{"formula": "Fe2Mo3O8", "sg": "P63mc", "xc": "r2SCANh", "lattice constant a [Å]": 5.749, "cell length c [Å]": 10.041, "experimental value": "a = 5.773, c = 10.054 Å (hexagonal kamiokite, paramagnetic, 300 K, powder X-ray diffraction refinement)"}
{"formula": "FeAl (iron monoaluminide)", "sg": "#221", "xc": "B3LYP", "enthalpy of formation [eV atom⁻¹]": -0.21, "experimental value": "formation enthalpy -50 kJ/mol (thermochemical measurement)"}
{"formula": "wolframite nickel(II) tungstate", "xc": "DFT-PBEsol", "volume per atom [Å^3/atom]": 10.3, "experimental value": "volume 10.65 Å³/atom (diffraction)"}
{"formula": "Rb(H2SeO3)(HSeO3)", "sg": "#19", "xc": "PBE0", "lattice constant a [Å]": 6.029, "cell parameter along the b axis [Å]": 6.462, "cell length c [Å]": 18.080, "experimental value": "a = 5.919, b = 6.252, c = 17.951 Å (diffraction, on the paper's own axes)"}
{"formula": "K2AgIn3Se6", "sg": "#15", "xc": "revPBE", "enthalpy of formation [eV atom⁻¹]": -0.75}
{"formula": "CsTmCdTe3", "sg": "Cmcm", "xc": "HSE06+D3", "remark": "4f levels left out", "calculated band-gap energy [eV]": 2.06, "experimental value": "band gap 2.01 eV (orthorhombic)"}
{"formula": "CsCl-type TiCo", "xc": "LAK", "bulk modulus K [GPa]": 141, "experimental value": "bulk modulus 154 GPa"}
{"formula": "kesterite-type copper zinc tin sulfide", "xc": "optB88-vdW", "enthalpy of formation [eV atom⁻¹]": -0.52, "experimental value": "formation enthalpy -468 kJ/mol (at 298 K, by reaction calorimetry from simple sulphides)"}
{"formula": "LaFe4Sb12", "sg": "#204", "xc": "vdW-DF3-opt2", "elastic tensor component C33 [GPa]": 199, "elastic tensor component C44 [GPa]": 47.2, "elastic tensor component C66 [GPa]": 47.2}
{"formula": "hübnerite (manganese(II) tungstate)", "xc": "revPBE+D3", "remark": "D3 may have made this false", "high-frequency dielectric constant ε∞": 8.02, "experimental value": "electronic permittivity 5.48 (monoclinic wolframite-type, single crystal, along b, 10 K, polarized infrared reflectivity)"}
{"formula": "inverse spinel cobalt gallate", "sg": "#74", "xc": "revPBE+D3", "remark": "D3 may have made this false", "Co spin moment [μB]": 2.46}
{"formula": "marcasite iron ditelluride", "sg": "#58", "xc": "vdW-DF2", "Fe spin moment [μB]": 0.00}
{"formula": "rock salt chromium mononitride", "xc": "HSEsol", "remark": "without LO-TO splitting", "maximum zone-center phonon frequency (no LO-TO splitting) [cm-1]": 433, "experimental value": "CrN (Fm-3m): highest zone-centre phonon 403 cm⁻¹ (film, 300 K, far-infrared ellipsometry)"}
{"formula": "wurtzite beryllia", "sg": "#186", "xc": "PBEsol, Reuss's bound at 300 K, on the crystal relaxed again in that", "bulk modulus K [GPa]": 207, "experimental value": "bulk modulus 210 GPa (bromellite)"}
{"formula": "hcp titanium", "xc": "rev-vdW-DF2", "lattice constant a [Å]": 2.913, "cell length c [Å]": 4.612, "experimental value": "a = 2.95, c = 4.683 Å (α, hcp, commercially pure)"}
{"formula": "orthorhombic yttrium orthoferrite", "xc": "r2SCAN+rVV10", "remark": "the highest polar mode's", "Γ-point TO mode frequency [cm-1]": 551}
{"formula": "ilmenite-type cobalt(II) titanate", "xc": "RPBE", "high-frequency dielectric constant ε∞": 11.2, "experimental value": "electronic permittivity 4.08 (ilmenite, single crystal, along c, 300 K, far-infrared reflectivity fit)"}
{"formula": "β-dimolybdenum nitride", "xc": "DFT-PBEsol", "volume per atom [Å^3/atom]": 11.8, "experimental value": "volume 11.76 Å³/atom (diffraction)"}
{"formula": "CrF3", "sg": "R-3c", "xc": "rev-vdW-DF2", "volume per atom [Å^3/atom]": 11.7}
{"formula": "tetragonal CsPb2Br5", "sg": "#140", "xc": "rVV10", "lattice constant a [Å]": 8.573, "cell length c [Å]": 14.849, "experimental value": "a = 8.476, c = 15.197 Å (powder XRD)"}
{"formula": "Ruddlesden-Popper strontium orthotitanate", "xc": "SCAN", "volume per atom [Å^3/atom]": 13.5, "experimental value": "volume 13.58 Å³/atom (diffraction)"}
{"formula": "Ta2AlC MAX phase", "sg": "P63/mmc", "xc": "HSEsol", "bulk modulus K [GPa]": 213, "experimental value": "bulk modulus 251 GPa (MAX phase)"}
{"formula": "K3CdB5O10", "sg": "P21/c", "xc": "B3LYP", "remark": "it relaxed far from the starting structure", "enthalpy of formation [eV atom⁻¹]": -2.46}
{"formula": "EuIrGe3", "sg": "I4mm", "xc": "HSEsol", "volume per atom [Å^3/atom]": 19.3}
{"formula": "clathrate-I Ba4Au3Ge20", "xc": "optB88-vdW", "lattice constant a [Å]": 10.923, "experimental value": "a = 10.799 Å (diffraction)"}
{"formula": "wulfenite (PbMoO4)", "sg": "I41/a", "xc": "optB88-vdW", "elastic tensor component C33 [GPa]": 94.7, "elastic tensor component C44 [GPa]": 26.8, "elastic tensor component C66 [GPa]": 40.1, "experimental value": "C33 92 GPa (ultrasound velocities), C44 26.4 GPa (experiment of Gabrielyan 1975), C66 33.7 GPa (single crystal)"}
{"formula": "C15 ZrFe2", "sg": "Fd-3m", "xc": "r2SCAN+rVV10", "bulk modulus K [GPa]": 138, "experimental value": "bulk modulus 148.2 GPa (C15 Laves, polycrystal, corrected for porosity, ultrasonic pulse-echo)"}
{"formula": "wurtzite AlN", "sg": "P63mc", "xc": "DFT-r2SCAN", "calculated band-gap energy [eV]": 4.93, "experimental value": "band gap 6.23 eV (wurtzite, direct)"}
{"formula": "CsCdAuS2", "sg": "#67", "xc": "RPBE", "volume per atom [Å^3/atom]": 33.1, "experimental value": "volume 27.93 Å³/atom (diffraction)"}
{"formula": "Cr7C3", "sg": "Pnma", "xc": "AM05", "magnetization M [Bohr magnetons per atom]": 0.00}
{"formula": "rock salt tin(II) telluride", "xc": "HSEsol", "remark": "of the electrons alone, at long wavelengths", "refractive index": 7.28, "double refraction": 0.000, "experimental value": "refractive index 6.5 (at 1000 nm, 298 K)"}
{"formula": "ThO2 (thoria)", "sg": "#225", "xc": "revPBE", "elastic tensor component C33 [GPa]": 342, "elastic tensor component C44 [GPa]": 64.3, "elastic tensor component C66 [GPa]": 64.3, "experimental value": "C44 79.7 GPa (fluorite, single crystal)"}